First-principles data

We ran DFT (LDA) on the Pd-Cu-Sn compound PdCu$_2$Sn (space group P-6m2) and found that its atomic volume is 15.9 Å³ per atom.
When Pt$_3$PdGeSi$_3$ (space group Pm) (under uniaxial strain of -2% in the [100] direction) is calculated with DFT-PBE, the near-Fermi-level density of states (DOS, window half-width ≈ 0.2 eV) is 0.238 states/eV per atom.
When cubic CdTe is calculated with Stillinger-Weber (force field), the atomic volume is 34.4 Å³ per atom. As measured, it has a volume of 34.01 Å³/atom (diffraction).
When Ca2Mn2O5 (space group Pbam) is calculated with DFT-r2SCAN (remark: not the ground state), the ΔH$_f$ is -2.63 eV/atom.
We ran optB86b-vdW on the Zn-Al compound ZnAl (space group Cmmm) and found that its atomic volume is 16.4 Å³ per atom.
We ran MACE-MPA-0 (machine-learned potential) on the Ru-Co-Ni-Al compound RuCoNiAl$_6$ (space group P3m1) and found that its C$_{44}$ is 35.06 GPa.
When a sheet of InI (+0.5% uniaxial strain in its plane, at right angles to a shortest lattice vector) is calculated with DFT (LDA), the ionisation energy is 4.80 eV.
We ran DFT (LDA) on the Mn-Pt compound Mn$_3$Pt (space group Pm-3m) (remark: not the ground state) and found that its degree of spin polarisation around E$_F$ is 15.84 % and its highest spin magnetic moment among all atomic sites is 0.588 Bohr magnetons. Experimentally, it has an ordered moment of 3 μB (for Mn, give or take 0.3, at 77 K, by neutron diffraction, on a powder).
When HgZnSTe (space group R3m) (under an applied pressure of 6 GPa) is calculated with DFT-r2SCAN, the wavenumber of the lowest-lying optical phonon at the Brillouin zone centre (negative if imaginary) is 24.47 cm^-1.
When Mo4S5SeTe2 (space group P3m1) (at 2 GPa) is calculated with PBE+D3(BJ), the atomic volume is 18.4 Å³ per atom.
When K3CO3F (space group R-3c) (-2% biaxial strain in the (10-10) plane) is calculated with DFT-PBE, the strain energy E$_s$ is 2.061 meV atom⁻¹ and the average in-plane stress (σ$_{xx}$ + σ$_{yy}$)/2 (tensile > 0) is -0.956 GPa.
We ran SevenNet-0 (machine-learned potential) on PtNi$_3$Si$_2$ (platinum nickel silicide) (space group P-3m1) and found that its bulk modulus is 231 GPa.
We ran r²SCAN0 on Hf$_2$TiS$_3$Se$_3$ (space group P3m1) (biaxial ε$_∥$ = -1.2%, (0001) plane) (remark: doubtful: the step to a band edge, which was taken from another method's bands, may not hold here) and found that its computed E$_g$^dir is 1.711 eV.
We ran DFT-PBE on LuIn$_2$GaO$_6$ (lutetium indium gallium oxide) (space group P-6m2) (remark: doubtful) and found that its mean Lu-site bond distance (CN = 5) is 2.117 Å.
When CaSe2 (space group I4/mmm) is calculated with r²SCAN+rVV10, the computed E$_{gap}$ is 0.53 eV.
We ran DFT-PBEsol on the Mo-W compound Mo$_7$W (space group Im-3m) (-3% strain along the [001] axis, no transverse cell relaxation) (remark: doubtful) and found that its near-Fermi-level density of states (DOS, window half-width ≈ 0.2 eV) is 0.555 states/eV per atom.
We ran HSE06@PBE on Cd$_2$ZnS$_2$Se (space group P3m1) (+2.25% shear, axes [0001] and [1-100]) and found that its computed E$_g$^dir is 1.429 eV.
We ran r²SCAN+D3(BJ) on Zn$_2$PI (space group P3m1) and found that its D$_{calc}$ is 4.721 g/cm^3, its mean NN distance is 2.397 Å, its unit-cell edge length a is 4.034 Å, its lattice constant c is 7.203 Å and its mean I-site bond distance (CN = 3) is 2.766 Å.
We ran DFT-PBEsol on MgZnTe$_2$ (magnesium zinc telluride) (space group P-4m2) and found that its atomic volume is 30.6 Å³ per atom.
When MoNbN$_2$ (molybdenum niobium nitride) (space group P-6m2) (+3.38% shear, axes [0001] and [11-20]) is calculated with DFT-PBE, the near-Fermi-level density of states (DOS, window half-width ≈ 0.2 eV) is 0.441 states/eV per atom, the average v$_F$ is 3.980 10⁵ m/s, the strain energy E$_s$ is 3.547 meV atom⁻¹ and the τ is 3.402 GPa.
When TiPt3Si4 (space group Pm) is calculated with DFT-r2SCAN, the computed E$_{gap}$ is 0.00 eV.
When Ga$_3$InN$_4$ (gallium indium nitride) (space group P3m1) is calculated with PBE+D3(BJ), the computed E$_{gap}$ is 0.65 eV. Experiment gives In0.25Ga0.75N (alloy, wurtzite, P63mc) a band gap of 2.71 eV (film, spectroscopic ellipsometry).
When LiZn2 (space group P6/mmm) is calculated with DFT-PBEsol, the atomic volume is 14.4 Å³ per atom.
We ran DFT-PBEsol on TaNbO$_4$ (tantalum niobium oxide) (space group Cmmm) (under an applied pressure of 12 GPa) and found that its distance from O to its farthest first-shell neighbor is 2.046 Å and its relative change in volume ΔV/V$_0$ is -4.100 %.
We ran MACE-MPA-0 (machine-learned potential) on ScNbO$_4$ (scandium niobium oxide) (space group Cmmm) (biaxial ε$_∥$ = -2.4%, (010) plane) and found that its atomic volume is 11.8 Å³ per atom.
When stishovite (SiO$_2$) is calculated with DFT (LDA) (remark: doubtful: it includes the strain energy of another functional's geometry), the ΔH$_f$ is -3.05 eV/atom. Experimentally, it has a formation enthalpy of -874.4 kJ/mol, or -3.0207 eV/atom (stishovite, 298 K).
When YAlO3 (space group I4/mcm) is calculated with vdW-DF-cx (remark: doubtful: it includes the strain energy of another functional's geometry), the ΔH$_f$ is -3.68 eV/atom. Measurements on YAlO3 (perovskite, Pnma) find a formation enthalpy of -1813.4 kJ/mol (298 K).
When KBiRu2O6 (space group Imm2) is calculated with DFT-PBEsol (remark: doubtful), the atomic volume is 11.9 Å³ per atom.
When La$_2$BiSb$_3$ (lanthanum bismuth antimonide) (space group Aem2) ((001) biaxial strain, ε$_∥$ = -3%, ε$_⊥$ = 0) is calculated with DFT-PBEsol, the computed E$_{gap}$ is 0.00 eV.
When the Mn-Ru-Co-Sn compound MnRuCo$_2$Sn$_2$ (space group P-3m1) (using the MnRuCo$_2$Ge$_2$ cell parameters) is calculated with DFT-PBE, the near-Fermi-level density of states (DOS, window half-width ≈ 0.2 eV) is 0.343 states/eV per atom, the degree of spin polarisation around E$_F$ is 80.21 % and the highest spin magnetic moment among all atomic sites is 2.992 Bohr magnetons.
We ran revPBE on brizziite (NaSbO$_3$) (biaxial ε$_∥$ = +2.4%, (0001) plane) and found that its strain energy E$_s$ is 12.01 meV atom⁻¹ and its average in-plane stress (σ$_{xx}$ + σ$_{yy}$)/2 (tensile > 0) is 5.326 GPa.
When YGa2N3 (space group P-3m1) is calculated with DFT-r2SCAN (remark: doubtful), the reciprocal of the direction-averaged inverse hole effective mass is 0.705 m₀.